Calculated properties

Compound; Space group; System; Functional; Remark; Cell volume per atom [Å³/atom]; observed
Pb2Si3Ge5; R3m; -; PET-OMAD-S (machine-learned potential); -; 25.0; -
Ruddlesden-Popper Sr3Fe2O6; I4/mmm; -; DFT-HSE06; not the ground state; 13.9; -
In2Ga3PAs4; R3m; -; DFT (LDA); -; 23.8; -
V2O5; Cc; -; DFT-PBEsol; -; 17.7; V2O5 (Pmmn): volume 12.80 Å³/atom (292 K, diffraction)
La2PdAgGe2; P-6m2; -; DFT-r2SCAN; -; 23.8; -
TiAl2; P6/mmm; -; DFT-r2SCAN; -; 15.9; TiAl2 (Cmmm): volume 16.09 Å³/atom (diffraction)
Sr6AsN; C2/m; -; HISS; -; 40.3; -
CdHgZn2Se3Te; P1; -; DFT-r2SCAN; -; 27.1; -
TaPd2Ni; P4/mmm; -3.6% biaxial strain in the (001) plane; DFT-r2SCAN; -; 13.8; -
Cu2InBTe2Se2; P1; -; r²SCAN+D4; -; 22.8; -
Pt2SeS; Fmmm; [100] axis strained uniaxially by -1.5%; rev-vdW-DF2; -; 20.3; -
scheelite-type YVO4; -; -; DFT-HSE06; -; 11.7; YVO4 (I41/amd): volume 13.28 Å³/atom (diffraction)
SrTaIr; P4/nmm; -; DFT (LDA); -; 24.2; -
TaMo2N; C2/m; -; vdW-DF3-opt1; -; 13.4; -
KCoSe2; R3m; -; r²SCAN+rVV10; -; 20.9; -
L12 Mn3Ge; Pm-3m; [001] axis strained uniaxially by +1.2%; SCAN+rVV10; doubtful; 12.2; -
NaLi3B2F10; C2/m; under biaxial strain of +0.5% in the (001) plane; WC; -; 11.0; -
NbV2C2; R-3m; -; r²SCAN+SOC; -; 11.1; -
In5N2As2Sb; R3m; -; DFT-PBEsol; -; 23.7; -
Al4TeSeS2; R3m; at 2 GPa; r²SCAN+D3(BJ); -; 23.4; -
CdHg2Zn2O5; R3m; -; DFT-HSE06; -; 14.8; -
Sn3Ge8Si; P3m1; -; DFT-r2SCAN; -; 25.5; -
delafossite YCuO2; R-3m; -; PET-OMat-S (machine-learned potential); -; 15.6; -
ScInGaN3; P3m1; P = 3 GPa; DFT-PBEsol; -; 10.9; -